Simulation summary

With r²SCANh, we obtain for CsGaTe2 (cesium gallium telluride) in C2/c, monoclinic a computed E_g of 2.31 eV.
With r²SCAN+rVV10, we obtain for TiCu4As2P2 in I4/mmm, tetragonal a computed E_g of 0.00 eV.
Measurements on Ba2OTe (P4/nmm) find an optical gap of 2.93 eV (for light polarised perpendicular to c, at an unstated temperature, by optical absorption, on a thin flake of a single crystal). With HSE, we obtain for Ba2OTe in P4/nmm, tetragonal a computed E_g of 2.61 eV.
In the lab, CdSiAs2 (I-42d) shows a band gap of 1.6 eV. With DD-r²SCANH with spin-orbit coupling, we obtain for chalcopyrite CdSiAs2 in I-42d, tetragonal a computed E_g of 1.46 eV.
Calculations on Sr2AlRu2VO10 in C2, monoclinic with r²SCAN yield a computed E_g of 0.32 eV.
Calculations on YNiZn4 in Cmcm with r²SCAN yield a computed E_g of 0.00 eV.
Calculations on GaZrO4 in C2/m with r²SCAN yield a computed E_g of 3.20 eV.
With HSE, we obtain for CaZnS2 (calcium zinc sulfide) in Cmc21, orthorhombic a computed E_g of 3.46 eV.
With r²SCAN+U, we obtain for BiWO4 in P-1 a computed E_g of 1.56 eV.
Calculations on Mg2WSe4 (magnesium tungsten selenide) in P21/m, monoclinic with r²SCAN+rVV10 yield a computed E_g of 0.00 eV.
Measurements on LiInTe2 (tetragonal, I-42d) find a band gap of 1.5 eV (direct). Calculations on LiInTe2 (lithium indium telluride) in Pna21, orthorhombic with r²SCAN+rVV10 yield a computed E_g of 1.98 eV.
In the lab, CdTe (zincblende, F-43m) shows a band gap of 1.56 eV (300 K). With HSE, we obtain for CdTe (cadmium telluride) in Im-3, cubic a computed E_g of 1.62 eV.
Calculations on K2MgGeTe4 in I-42m, tetragonal with HSE yield a computed E_g of 1.43 eV.
With r²SCAN, we obtain for Mg2ZnP2 (magnesium zinc phosphide) in P3m1, trigonal a computed E_g of 1.35 eV.
When NiO (rocksalt (cubic), Fm-3m) is measured, the band gap is 4.3 eV. Calculations on NiO (nickel oxide) in P63/mmc, hexagonal with r²SCAN+U yield a computed E_g of 3.37 eV.
With r²SCAN, we obtain for In2C (indium carbide) in P2/m, monoclinic a computed E_g of 0.00 eV.
Calculations on Sm2Nb2O7 (samarium niobium oxide) in Fd-3m, cubic with r²SCAN (remark: 4f levels left out) yield a computed E_g of 0.00 eV.
Calculations on Li2BaI4 in I422 with HSE yield a computed E_g of 4.65 eV.
With r²SCAN+rVV10, we obtain for NbF4 (niobium fluoride) in C2/m, monoclinic a computed E_g of 1.48 eV.
Experiment gives NbO2 (I41/a) a band gap of 0.88 eV. Calculations on distorted-rutile NbO2 in I41/a, tetragonal with HSE yield a computed E_g of 1.46 eV.
Calculations on Si2O3(SO3) in C2/m, monoclinic with r²SCAN+rVV10 yield a computed E_g of 5.71 eV.
With HSE, we obtain for LiOsO4 in I-4m2 a computed E_g of 1.93 eV.
With HSE, we obtain for KCN in Pmmn a computed E_g of 6.89 eV.
Calculations on TiIn2Ge (titanium indium germanide) in Cmcm, orthorhombic with r²SCAN yield a computed E_g of 0.00 eV.
In experiments on LiCl (rock salt, Fm-3m), the band gap is 9.4 eV (mostly low-temperature values). Calculations on LiCl (lithium chloride) in I-43d, cubic with HSE yield a computed E_g of 7.21 eV.
With GGA-PBEsol, we obtain for WN2 in P-6m2 a computed E_g of 1.12 eV.
With HSE, we obtain for Cs4HgP2 in R-3m a computed E_g of 1.48 eV.
Calculations on ZrTiVO6 (zirconium titanium vanadium oxide) in P212121, orthorhombic with r²SCAN+U yield a computed E_g of 1.17 eV.
With r²SCAN+rVV10, we obtain for VSe in P63/mmc a computed E_g of 1.29 eV.
With LAK, we obtain for ZnSi3P2 in I-4m2, tetragonal a computed E_g of 0.54 eV.
Calculations on PtTi3O8 (platinum titanium oxide) in Pmmm, orthorhombic with HSE yield a computed E_g of 1.66 eV.
Calculations on PtGaAlO5 in Pnnm with r²SCAN yield a computed E_g of 1.68 eV.